Computed values

cubic W3Pb (space group Pm-3n, No. 223) (biaxially strained by +1% in the (111) plane) was studied in r²SCAN+rVV10, where its average volume per atom equals 17.2 Å3/atom.

Within GGA-PBEsol, Si7GeSn6 (space group Imm2) (at 4 GPa) is found to have an average volume per atom of 24.6 Å3/atom.

Within GGA-PBEsol, tetragonal ordered Mo2.5W0.5Ru2 (space group P4/mmm, No. 123) is found to have an average volume per atom of 14.8 Å3/atom.

In the lab, C20H10N2 (P-1) at ambient pressure shows a volume of 10.24 Å³/atom (100 K, diffraction). C20H10N2 (space group P-1) (at 4.5 GPa) was studied in HSE06+D3(BJ), where its average volume per atom equals 8.3 Å3/atom.

tetragonal ordered SnHgSe0.5Te1.5 (space group I4/mmm, No. 139) was studied in GGA-PBEsol, where its average volume per atom equals 27.8 Å3/atom.

Within HSE06, hexagonal ordered W0.5Mo0.5N (space group P-6m2, No. 187) is found to have an average volume per atom of 10.0 Å3/atom.

Within HSE06, Mg2Pb3SSe4 (space group R3m) is found to have an average volume per atom of 32.6 Å3/atom.

As measured, ZrO2 (P21/c) has a volume of 11.88 Å³/atom (diffraction). orthorhombic ZrO2 (space group Pbca, No. 61) was studied in MACE-MPA-0 (machine-learned potential), where its average volume per atom equals 13.9 Å3/atom.

Within MACE-MPA-0 (machine-learned potential), tetragonal MgSc2TiO (space group P4/mmm, No. 123) is found to have an average volume per atom of 17.5 Å3/atom.

Within PET-OMat-S (machine-learned potential), CaIrPd (space group Imma) is found to have an average volume per atom of 18.6 Å3/atom.

Within PET-OMat-S (machine-learned potential), tetragonal Nd2MnReGe2 (space group P-4m2, No. 115) is found to have an average volume per atom of 21.2 Å3/atom.

rhombohedral SrCoNi3O8 (space group R-3m, No. 166) was studied in HSE06, where its average volume per atom equals 12.2 Å3/atom.

monoclinic ordered GaTe0.25S0.75 (space group Pm, No. 6) was studied in r²SCAN+D3(BJ), where its average volume per atom equals 23.9 Å3/atom.

trigonal ordered Mg0.5Zn0.5MoAs2 (space group P-3m1, No. 164) was studied in GGA-PBEsol, where its average volume per atom equals 17.4 Å3/atom.

Measurements on NaAlSi (P4/nmm) find a volume of 21.03 Å³/atom (diffraction). tetragonal NaAlSi (space group P4/nmm, No. 129) was studied in MACE-MPA-0 (machine-learned potential), where its average volume per atom equals 20.4 Å3/atom.

Measurements on unstrained Ca3SiO (Pnma) find a volume of 20.98 Å³/atom (diffraction). Within MACE-MPA-0+D3(BJ) (machine-learned potential), orthorhombic Ca3SiO (space group Imma, No. 74) ([100] axis strained uniaxially by +1%) is found to have an average volume per atom of 20.9 Å3/atom.